Calculated properties

| formula | space group | case | method | remark | result | observed |
|---|---|---|---|---|---|---|
| Sb2S3 | #166 | - | DFT (LDA) | without LO-TO splitting | highest optical phonon frequency at Γ 290 cm⁻¹ | - |
| ordered Sn0.5Ge0.5As | #122 | - | DFT-PBEsol | - | mass per unit volume 5.911 g/cm^3; average nearest-neighbor distance 2.557 Å; unit-cell parameter a 6.917 Å; c 8.013 Å; average nearest-neighbor distance at the 2-coordinate As site 2.462 Å | - |
| HfTa2C2Si | P3m1 | +4.5% shear strain between [0001] and [1-100] | LAK | - | computed band gap 0.0 eV | - |
| Ni3Cr | #166 | -3.6% biaxial strain in the (0001) plane | LDA (VWN) | - | net magnetic moment μ 0.0 μ_B/atom | - |
| CoCl2 | - | isolated sheet, +2.4% biaxial strain in its plane | DFT (LDA) | - | wavenumber of the lowest-lying optical phonon at the Brillouin zone centre (negative if imaginary) 153.6 cm⁻¹ | - |
| PdTi2Si3 | #21 | - | PET-OMat-S (machine-learned potential) | without LO-TO splitting | highest optical phonon frequency at Γ 391 cm⁻¹ | - |
| Zn3Cd2S4Se | #160 | -3.6% biaxial strain in the (0001) plane | DFT-PBEsol | - | m_h* (harmonic average over directions) 0.294 mₑ; strain energy 22.54 meV/atom; ⟨σ_∥⟩ (tension positive) -4.549 GPa | - |
| SnAu4Sb | #146 | at 8 GPa | DFT-r2SCAN | - | electronic density of states near the Fermi level (within about 0.2 eV) 0.334 states/eV per atom | - |
| MoWSe2Te2 | #156 | +2.25% shear strain between [11-20] and [0001] | DFT-PBE | - | computed minimum direct energy gap 1.197 eV | - |
| TiZrBa2O6 | #123 | +0.8% uniaxial strain along [001] | PET-OMAD-S (machine-learned potential) | - | V/N 14 Å³ per atom | - |
| AsF5 | #87 | -1.6% biaxial strain in the (001) plane | r2SCAN+D4 | - | V/N 12 Å³ per atom | unstrained AsF5 (P63/mmc): volume 15.42 Å³/atom (diffraction) |
| hexagonal La2O3 | P-3m1 | -3% biaxial strain in the (0001) plane | HSE06@PBE | - | computed minimum direct energy gap 5.809 eV | La2O3 (C-form, Ia-3): optical gap 5.6 eV (film, onset of strong absorption, UV absorption edge) |